Calculated properties

VCu3 (P4/mmm)
functional: DFT-HSE06
volume: 12 Å³/atom

Be2PN3 (Cmc2_1)
functional: AM05
volume: 8 Å³/atom

InNbHfC (P-3m1)
functional: DFT-PBEsol
volume: 16 Å³/atom

V2GaInO8 (C2/m)
functional: SevenNet-l3i5 (machine-learned potential)
volume: 13 Å³/atom

ScLaMg6 (P4/mmm)
functional: DFT-r2SCAN
volume: 25 Å³/atom

beta-HgCu2I4 (I-42m)
functional: GFN1-xTB (tight binding)
volume: 33 Å³/atom
expt.: volume = 32.45 Å³/atom (diffraction)

ZnPd2Ti (P4/mmm)
functional: DFT-PBEsol
volume: 15 Å³/atom

BiCdCaNa (F-43m)
functional: PET-OMAD-S (machine-learned potential)
volume: 27 Å³/atom

Sr2Ru4Si2AsP (Amm2), -1% uniaxial strain along [010]
functional: AM05
volume: 18 Å³/atom

TbCsS2 (P6_3/mmc)
functional: DFT-r2SCAN
volume: 29 Å³/atom

PbZn2SiN4 (Pm)
functional: DFT-r2SCAN
volume: 13 Å³/atom

Y2B3C (Imm2)
functional: r2SCAN+SOC
volume: 11 Å³/atom

rock-salt NbC (Fm-3m)
functional: mBEEF
volume: 11 Å³/atom
expt.: volume = 11.16 Å³/atom (diffraction)

PbMgCs2SeS3 (Cm)
functional: SevenNet-l3i5 (machine-learned potential)
volume: 34 Å³/atom

Mg2BaSb2 (P-3m1)
functional: DFT-r2SCAN
volume: 33 Å³/atom
expt.: volume = 31.92 Å³/atom (diffraction)

InZn2Ti3 (Cmmm)
functional: DFT-r2SCAN
volume: 17 Å³/atom

Mg2Be2STe3 (Pmm2)
functional: DFT-HSE06
volume: 25 Å³/atom

Co4La2SbAs3 (Amm2)
functional: DFT-r2SCAN
volume: 18 Å³/atom

Cd2Rb2F4BrCl (I4mm)
functional: r2SCAN+D4
volume: 23 Å³/atom

AlAgScLi (I-4m2)
functional: DFT-HSE06
volume: 17 Å³/atom

Ti2Ni2BaO7 (I4/mmm)
functional: SevenNet-0 (machine-learned potential)
remark: not the ground state
volume: 12 Å³/atom

Al3Rh2 (I4/mmm)
functional: PET-MAD-S 1.6 (machine-learned potential)
volume: 14 Å³/atom

Na2CaSnCl6 (R3)
functional: DFT-HSE06
volume: 28 Å³/atom

AgTaZr (P4/nmm)
functional: r2SCAN+SOC
volume: 19 Å³/atom